Crystal, Space group, System, Functional, Remark, Volume [Å3/atom], experiment
Sr2PdPtH8, C2/m, -, PET-MAD-S 1.6 (machine-learned potential), -, 12.2, -
Al₄AuCa₂Pt₅, Cmmm, -, PBEsol, -, 17.7, -
La5ScRh2Zn4, I4mm, -, HISS+SOC, -, 24.5, -
F₆K₂NaZn, I4/m, -, PET-MAD-S 1.6 (machine-learned potential), doubtful, 13.9, -
Ag₂CaCl₆Pb, R3, -, r2SCAN, -, 26.9, -
AlCd₂Zn₃, R-3m, -, HSE06, -, 18.2, -
Cu3ZnO4, P-43m, -, LDA+U, -, 10.5, -
AlBiO₃, P4mm, under an applied pressure of 10 GPa, PBEsol+D3(BJ), -, 10.1, -
Al₃NiPtRh, P3m1, -4.5% isotropic strain within the (0001) plane, PBEsol, -, 12.6, -
AlLa₂Mg, P4/mmm, -, HSE06, -, 29.5, -
Pd₃Sn, I4/mmm, -, PBEsol, -, 15.7, Pd3Sn (Pm-3m): volume = 15.61 Å³/atom (diffraction)
B₂Co₂NSr, I4/mmm, under an applied pressure of 5 GPa, HSE06, -, 10.5, -
Al₃BiO₆Sb₂, C2/m, -, PBEsol, -, 13.1, -
cubic BaSi₂, -, +2% isotropic strain within the (111) plane, HSE06, -, 26.1, unstrained BaSi2 (P-3m1): volume = 25.20 Å³/atom (diffraction)
SSnTe, P6₃mc, +1% uniaxial deformation along [1-100], HSE06+D3(BJ), -, 25.4, -
ordered InTe₀.₅Se₀.₂₅S₀.₂₅, R3m, -, HSE06+D3, -, 32.2, -
CuNb₂Rh, C2/m, -, PBEsol, -, 14.9, -
CuSiSr, P4/nmm, -, PBEsol, -, 21.0, -
Ba₃O₉PbTa₂, P-3m1, -, MACE-MPA-0 (machine-learned potential), -, 16.5, -
CdSe, Fm-3m, -, mBEEF, -, 23.3, CdSe (P63mc): volume = 28.05 Å³/atom (diffraction)
Mg2STe, P3m1, -, HSE06, -, 27.8, -
Ni5Ge, C2/m, -, PBEsol, -, 10.7, -
Al₅NP₃Sb, R3m, -, SOGGA, -, 19.6, -
CdTe₃Zn₂, Cmc2₁, -, PBEsol, -, 29.8, -
GeHfO₈Zr₂, P-42m, -, PBEsol, -, 10.7, -
Fe3Ga, Immm, +2% uniaxial strain along [010], r2SCAN, -, 12.3, unstrained Fe3Ga (Pm-3m): volume = 12.67 Å³/atom (diffraction)
Ga₂Se₄Zn, P-42m, -, r2SCAN, -, 24.0, -
Ir₅RhSi₄, C2/m, -, PBEsol, -, 13.9, -
LaMnSi₂, Cmcm, -, SOGGA, -, 17.8, "volume = 18.86 Å³/atom (293 K, diffraction)"
In3AlN3P, P3m1, -, HSE06, -, 16.3, -
BrClFr, C2/m, under an applied pressure of 2 GPa, r2SCAN, -, 38.1, -
CoEuFeP₂, I-4m2, -, PBEsol, -, 14.6, -